First-principles data

[r2SCAN meta-GGA] monoclinic NaAgGeS₃ (space group Cc, No. 9): total magnetic moment per atom = 0.00 μ_B/atom
[r²SCAN+U] Cr3TiO6 (space group P1): shear modulus = 101 GPa, Young's modulus E = 263 GPa
[G₀W₀@r²SCAN] Cu3Be (space group P4/mmm): inelastic lifetime τ of 2 eV electrons in the G0W0 approximation = 13.6 fs, G₀W₀ IMFP for 2 eV electrons = 16.2 nm, G₀W₀ IMFP for 5 eV electrons = 3.2 nm, inelastic lifetime τ of 2 eV holes in the G0W0 approximation = 17.8 fs, hole λ_inel (2 eV, G₀W₀) = 2.9 nm
[r²SCAN+rVV10] Sr2AuP (space group Fm-3m): total magnetic moment per atom = 0.00 μ_B/atom
[r2SCAN meta-GGA] triclinic Mg₂HfZr₃N₆ (space group P-1, No. 2): width of the transparency window above the lowest plasmon = 0.58 eV, width of the photon-energy interval showing hyperbolic behaviour = 0.16 eV, C* value in CIELAB colour space = 42, CIE L* = 49, CIELAB a* = 41, CIELAB b* = 6
[r2SCAN meta-GGA] cubic RhPdAl₂ (space group Fm-3m, No. 225): total magnetic moment per atom = 0.00 μ_B/atom
[r²SCAN+U+rVV10] monoclinic V₂O₅ (space group P2₁/m, No. 11): formation energy per atom = -2.24 eV atom⁻¹; vs observed: V2O5 (Pmmn): formation enthalpy -373 kcal/mol (298 K)
[r2SCAN meta-GGA] La2YMg2 (space group R-3m): energy relative to competing phases = 24 meV per atom, DOS at EF = 0.89 per eV per atom
[Boltzmann equation in the hybrid HSE06+D3] 3R-WS₂ (space group R3m, No. 160), temperature: 300 (remark: relaxed again to a volume 8% smaller than its try's): average κL at 300 K (HSE06, BTE) = 146.47 W/mK, smallest principal value of the HSE06 BTE lattice thermal conductivity tensor at 300 K = 7.31 W/mK, κph anisotropy ratio (max/min, 300 K, HSE06-BTE) = 29.56, mean ratio of phonon linewidth to phonon frequency at 300 K from the Boltzmann equation with HSE06 force constants = 0.12 %, off-diagonal fraction κOD/κL at 300 K from phonon Boltzmann transport at the HSE06 level = 0.02 %; vs observed: WS2 (P63/mmc): thermal conductivity 53 W/(m K) (bilayer)
[r²SCAN+rVV10] SrBi2Se4 (space group R-3m): mean atomic volume = 29.5 Å³/atom
[a learned potential, on a structure that the potential relaxed and DFT didn't] tetragonal Li₃Mg₂Si₅ (space group P4/mmm, No. 123): MLIP-relaxed volume (no DFT relaxation) = 15.12 Å³/atom, E_f (MLIP energy and geometry, not DFT-relaxed) = -0.004 eV atom⁻¹, MLIP energy above competing phases (MLIP-relaxed structure, no DFT relaxation) = 180 meV per atom
[r2SCAN meta-GGA] monoclinic YZrO₃ (space group C2, No. 5): calculated density = 5.48 g cm⁻³, energy relative to competing phases = 87 meV per atom, cohesive energy per atom = 7.24 eV atom⁻¹
[G₀W₀@r²SCAN, with spin-orbit coupling where it matters, at 300 K] MgSc₂S₄ thiospinel: n-type DOS effective mass md* at the G₀W₀ level = 0.54 mₑ
[r2SCAN meta-GGA] trigonal Na₃Mn₆Ga₂As₆Te₂ (space group P-3m1, No. 164): total magnetic moment per atom = 0.00 μ_B/atom
[Boltzmann equation in r²SCAN+rVV10] PdSnS (space group P213), temperature: 300: average κL at 300 K (BTE, r2SCAN) = 14.29 W/mK, smallest eigenvalue of the κL tensor at 300 K (r2SCAN-BTE) = 14.29 W/mK, lattice thermal conductivity anisotropy ratio κ_max/κ_min at 300 K (BTE, r2SCAN) = 1.00, mean fractional phonon linewidth at T = 300 K from r²SCAN Boltzmann transport calculations = 0.60 %, coherence fraction κC/(κP + κC) at 300 K from r2SCAN BTE calculations = 1.00 %
[r²SCAN+rVV10] tetragonal Lu₇Mn₉Te₃₂ (space group P4mm, No. 99): largest site-resolved magnetic moment = 4.46 μ_B, saturation magnetisation μ_0M_s = 0.04 T, absolute value of the spin polarization at EF = 13 %, energy advantage of parallel spin alignment over the best alternative arrangement = -364 meV per magnetic atom
[r²SCAN+U] TiVO3 (space group R-3): total magnetic moment per atom = 0.00 μ_B/atom
[r2SCAN meta-GGA] orthorhombic SrRuO₃ (space group Cmcm, No. 63): total magnetic moment per atom = 0.00 μ_B/atom; vs observed: SrRuO3 (orthorhombic distorted perovskite (GdFeO3 type), Pnma): saturation moment per atom 0.28 μB (high-field magnetization)
[r2SCAN meta-GGA] orthorhombic TaNiOs (210) (space group Pnma, No. 62), no spin: vacuum work function = 4.94 eV
[r²SCAN+U] cubic K₃VO₄ (221) (space group P2₁3, No. 198) (remark: perhaps lowered by a distortion): surface formation energy = 0.38 J/m²
[r2SCAN meta-GGA] monoclinic ScZr₄Os₅ (11-2) (space group C2/m, No. 12): surface formation energy = 2.67 J/m²
[r2SCAN meta-GGA] trigonal TbScSe₂ (10-11) (space group P-3m1, No. 164): vacuum work function = 3.41 eV
[r2SCAN meta-GGA] TmB3O6 (space group Ibam): calculated density = 5.21 g cm⁻³
[Boltzmann equation in PET-MAD, on a structure that the potential relaxed and DFT didn't] rhombohedral Rh₇As₅Se₁₁ (space group R3, No. 146), temperature: 300: relative coherence contribution to the lattice thermal conductivity at 300 K (BTE, machine-learned potential) = 1.28 %, fraction of the scattering of heat-carrying phonons arising from four-phonon (4ph) processes at 300 K in a Boltzmann transport calculation with a machine learning interatomic potential (MLIP) = 2.5 %, phonon mean free path at 50% cumulative lattice thermal conductivity at 300 K (BTE, machine-learning potential) = 101.2 nm, κL along a at 300 K (MLIP, BTE) = 11.29 W/mK, κ_lat along the b axis at 300 K from the phonon Boltzmann equation with a machine-learned potential = 11.29 W/mK, lattice thermal conductivity κL in the c direction at 300 K from the phonon BTE with a machine learning interatomic potential = 11.53 W/mK
[HSE06 hybrid DFT] tetragonal Ba₃Si₄C₂ (space group I4/mcm, No. 140): computed direct gap Eg^dir = 0.81 eV
[r2SCAN meta-GGA] half-Heusler ZrCoBi: phononic thermal conductivity κph parallel to the crystallographic a axis at 300 K from the BTE at the r2SCAN level = 17.20 W/mK, component of the lattice thermal conductivity tensor along b at 300 K (DFT-r2SCAN, BTE) = 17.20 W/mK, c-axis κ_lat at 300 K from first-principles Boltzmann transport (r²SCAN) = 17.20 W/mK, phonon mean free path at which the normalized cumulative κL reaches 0.5 (BTE with r2SCAN, T = 300 K) = 59.9 nm, isotopically pure average lattice thermal conductivity at 300 K (r2SCAN, BTE) = 17.51 W/mK, 4ph scattering rate Γ_4ph normalised by the total rate for heat-carrying modes at 300 K (BTE with r2SCAN force constants) = 4.0 %; vs observed: thermal conductivity 9 W/(m K) (polycrystal, 295 K, less the electrons' part)
[Boltzmann equation in PET-MAD, on a structure that the potential relaxed and DFT didn't] cubic BaTe (space group Fm-3m, No. 225), temperature: 300, grain: 50: mean phonon thermal conductivity κph at 300 K and 50 nm grain size from the Boltzmann transport equation with a machine-learned interatomic potential = 4.46 W/mK
[Meep, on r²SCAN] orthorhombic Bi₂SnS₄ (space group Pnma, No. 62), gap: own, wavelength: 365, period: 100, width: 30, height: 150: ER of the wire-grid polarizer (WGP) at 365 nm = 49.1 dB, transmittance of the wire-grid polariser at a wavelength of 365 nm = 60 %
[r²SCAN+U] orthorhombic La₂Cu₂O₅ (space group Pna2₁, No. 33), temperature: 300: four-phonon scattering fraction for heat-carrying modes at 300 K from the Boltzmann transport equation with r2SCAN+U = 4.0 %, r2SCAN+U BTE phonon MFP at 50% thermal conductivity accumulation at 300 K = 74.7 nm
[r2SCAN meta-GGA] Na2Ba2O (space group P63/mmc): compression modulus = 20 GPa
[r2SCAN meta-GGA] orthorhombic RhIrO₄ (space group Cmmm, No. 65): computed Eg = 0.00 eV
[Boltzmann equation in r²SCAN+U] orthorhombic Cu₂PdO₃ (space group Cccm, No. 66), temperature: 300: mean fractional linewidth ⟨Γ/ω⟩ at T = 300 K from the r2SCAN+U phonon Boltzmann equation = 0.59 %, relative contribution of phonon coherences to the lattice thermal conductivity at 300 K (BTE, r2SCAN+U) = 0.83 %